DFT results

At the WC level, Co3Li4OF8 (Cm, monoclinic) ((100) in-plane biaxial strain of +1%) shows a magnetic moment of 0.6 μB per atom.
According to GGA-PBEsol, MnFeIn4O8 (F-43m) (+1% biaxial strain in the (001) plane) (remark: not the ground state) has a magnetic moment of 0.7 μB per atom.
According to LDA, CrC (I4/mmm) (on the lattice of CrN) has a magnetic moment of 0.0 μB per atom.
At the GGA-PBE level, Ga6GdNa (P4/mmm, tetragonal) ((110) in-plane biaxial strain of -1.5%) shows a magnetic moment of 0.9 μB per atom.
Experimentally, Pd3Fe (Pm-3m) has a saturation moment per atom of 1.09 μB (experimental moment per formula unit). At the r²SCAN+rVV10 level, L12 Pd3Fe (Pm-3m, cubic) shows a magnetic moment of 1.1 μB per atom.
According to GGA-PBEsol, Co3Fe (Cmmm, orthorhombic) (+2.25% [001] uniaxial strain, lateral dimensions fixed) has a magnetic moment of 1.8 μB per atom.
According to GGA-PBE, Ni4Mn4NbAs4 (I4/m, tetragonal) has a magnetic moment of 1.0 μB per atom.
According to PBE+U, CoNa2C2O6 (P-1, triclinic) has a magnetic moment of 0.0 μB per atom.
At the LDA (VWN) level, NiCoFe2 (P2/m, monoclinic) (uniaxial strain ∥ [010]: +2%) shows a magnetic moment of 1.8 μB per atom.
According to GGA-PBE, TiCo (Pm-3m, cubic) (constrained to the CoFe lattice) has a magnetic moment of 0.2 μB per atom.
According to r²SCAN, Hg13Fe (C2/m, monoclinic) has a magnetic moment of 0.2 μB per atom.
According to GGA-PBEsol, NiMnTe2 (R-3m, rhombohedral) has a magnetic moment of 0.8 μB per atom.
At the PBE+U level, rubidium iron tetrafluoride (Pmmn, orthorhombic) shows a magnetic moment of 0.0 μB per atom.
According to GGA-PBE, Co2Fe2N (P4/mmm, tetragonal) ((001) biaxial strain, ε∥ = -3.6%, ε⊥ = 0) has a magnetic moment of 1.4 μB per atom.
According to GGA-PBE, Al2Ga11Cr2Nb3 (Cmmm, orthorhombic) has a magnetic moment of 0.0 μB per atom.
Experimentally, unstrained Co0.5Mn0.5B (alloy, Pnma) has a saturation moment per atom of 0.4245 μB (VSM). At the GGA-PBEsol level, MnCoB2 (Pmn21) (+1% uniaxial strain along [100], other dimensions held) shows a magnetic moment of 0.5 μB per atom.
According to r²SCAN+rVV10, a sheet of VOCl (-1% biaxial strain in its plane) has a magnetic moment of 0.7 μB per atom.
Experimentally, Ni3Fe (Pm-3m) has a saturation moment per atom of 1.183 μB (magnetic induction). At the r²SCAN level, L12 Ni3Fe (Pm-3m) shows a magnetic moment of 1.3 μB per atom.
According to r²SCAN, ReTi2WS8 (P-6m2, hexagonal) has a magnetic moment of 0.1 μB per atom.
At the mBJ level, γ-HMnO2 (P21/c) shows a magnetic moment of 0.0 μB per atom.
According to LDA, copper metastannate (R32, rhombohedral) has a magnetic moment of 0.2 μB per atom.
According to GGA-PBEsol, MoNbO5 (Amm2, orthorhombic) (remark: doubtful) has a magnetic moment of 0.1 μB per atom.
According to LAK, Ni2SeO (P4/mmm, tetragonal) (at 2.5 GPa) (remark: doubtful) has a magnetic moment of 0.9 μB per atom.
According to HSE, CrMo3N4 (C2/m, monoclinic) has a magnetic moment of 0.0 μB per atom.